Formula  Space group  Case  Theory  Result  experiment
B1 hafnium nitride  -  -  DFT (PBEsol)  formation energy from the elements -1.9 eV atom⁻¹  formation enthalpy = -373.6 kJ/mol (298 K, Kubaschewski thermochemical tables)
S$_2$Se$_2$TaW  P3m1  (0001) in-plane biaxial strain of +1.5%, no out-of-plane cell relaxation  DFT (PBEsol)  average DOS within approximately ±0.4 eV of the Fermi level 0.340 states/eV per atom  -
AgCo$_4$Rh  P-6  +1.5% biaxial strain parallel to (10-10)  DFT (PBE)  V/N 13 Å^3/atom  -
GeTa  Fm-3m  -  DFT (PBEsol)  average DOS within approximately ±0.2 eV of the Fermi level 0.598 states/eV per atom; Voigt–Reuss–Hill shear modulus 65.47 GPa; Young's modulus E in the Hill approximation 173.6 GPa; single-crystal elastic constant C11 407.5 GPa; single-crystal elastic constant C12 44.89 GPa; single-crystal elastic constant C44 27.65 GPa  -